| Crystal | Space group | System | experimental value | Functional | Remark | Result |
|---|---|---|---|---|---|---|
| NiSi6Ti2 | Immm | - | - | DFT (PBE) | - | atomic volume 15.4 Å³/atom |
| LiBiO3 | R-3c | - | LiBiO3 (Pccn): optical gap 1.8 eV (diffuse reflectance) | PBE0@PBE | - | calculated band-gap energy 2.38 eV |
| Co2AsSb | Cm | - | - | LAK | - | calculated band-gap energy 0.00 eV |
| La2NiMnS6 | Fm-3m | at 7.5 GPa | - | PET-OMat-S (machine-learned potential) | - | atomic volume 18.0 Å³/atom |
| AlBP2 | P3m1 | - | - | HSE06 hybrid DFT | - | calculated lowest direct bandgap 2.073 eV |
| GeNi3PdSi | Pmma | - | - | PET-OMat-S (machine-learned potential) | - | shear modulus (VRH average) 57.23 GPa; Hill-averaged Young's modulus 154.6 GPa; Voigt-Reuss-Hill Poisson ratio ν_VRH 0.351; polycrystalline longitudinal elastic wave velocity v_l 5.432 km s⁻¹; polycrystalline transverse sound velocity 2.603 km s⁻¹; elastic Debye temperature θ_D 374.9 K |
| Bi3Eu | P4/mmm | -0.75% (001) biaxial strain | - | DFT (PBEsol) | doubtful: the k-mesh, or the interpolation on it, may be too coarse | energy relative to the unstrained structure 0.324 meV per atom; direction-averaged in-plane stress σ_ip (positive for tension) -0.315 GPa |
| silver(I) nitrate (AgNO3) | R3m | - | - | r2SCAN meta-GGA | - | calculated lowest direct bandgap 2.601 eV |
| PbSn | R-3m | +1.5% biaxial strain in the (10-10) plane | - | DFT (PBE) | - | average DOS within approximately ±0.2 eV of the Fermi level 0.551 states/eV per atom; average electron speed at the Fermi level 12.50 10⁵ m/s; direction-averaged in-plane stress σ_ip (positive for tension) 0.168 GPa |
| LaMnAg2 | P4/mmm | - | - | DFT (PBEsol) | - | magnetic moment 1.05 μ_B/atom |
| MoS2Se2W | - | two-dimensional (2D) nanosheet, isotropic in-plane strain of +0.8% | - | r2SCAN+rVV10 | doubtful | electron affinity 3.95 eV |
| Ba3In2N2Zr3 | P-4m2 | - | - | DFT (PBEsol) | - | formation energy -0.41 eV/atom |
| hcp iridium | - | - | - | MACE-MPA-0 (machine-learned potential) | - | lowest Γ-point phonon frequency excluding acoustic modes (imaginary reported as negative) 99.85 cm⁻¹ |
| MgO4Zn3 | P3m1 | - | Mg0.25Zn0.75O (alloy, wurtzite, P63mc): band gap 3.8 eV (film, 300 K, optical absorption) | HSE06@PBE | - | calculated lowest direct bandgap 2.863 eV |
| WC-type niobium mononitride | - | - | - | DFT (PBEsol) | - | lowest Γ-point phonon frequency excluding acoustic modes (imaginary reported as negative) 525.1 cm⁻¹ |
| AlAsGaN | P3m1 | uniaxial [11-20] strain of -1.2% | - | DFT (PBEsol) | - | cell parameter a 3.523 Å; cell parameter along the c axis 5.996 Å; ρ_calc 4.825 g/cc; mean nearest-neighbour (NN) spacing 2.079 Å; shortest center-to-vertex distance in the Ga coordination polyhedron 1.969 Å; longest Ga–X distance (X = first-shell neighbor) 1.969 Å |
| AlAs2Ga2P | Imm2 | - | - | DFT (PBE) | - | calculated band-gap energy 1.07 eV |
| Al2Cr2O7Rb2 | P-3m1 | - | - | PBE+U | - | atomic volume 21.0 Å³/atom |
| In3Sb3SeTe8 | Cm | +1.6% biaxial strain in the (001) plane, other dimensions held | - | PBE+D3(BJ) | - | energy relative to the unstrained structure 4.438 meV per atom; direction-averaged in-plane stress σ_ip (positive for tension) 1.430 GPa |
| polar orthorhombic zirconium dioxide | - | -2.4% (100) biaxial strain | - | rigid-ion Morse (force field) | - | energy relative to the unstrained structure 21.95 meV per atom; direction-averaged in-plane stress σ_ip (positive for tension) -12.84 GPa |
| GaInNSb | P3m1 | - | - | DFT (PBEsol) | - | formation energy 0.10 eV/atom |
| B2 lithium auride | - | - | - | DFT (PBE) | - | atomic volume 15.3 Å³/atom |
| germanium monoselenide (GeSe) | - | two-dimensional (2D) nanosheet, isotropic in-plane strain of +1% | - | DFT (PBE) | doubtful | VBM depth below vacuum 5.53 eV |
| Pt2S6V | C2/m | lattice fixed to that of VPt2Se6 | - | DFT-LDA | - | calculated band-gap energy 0.00 eV |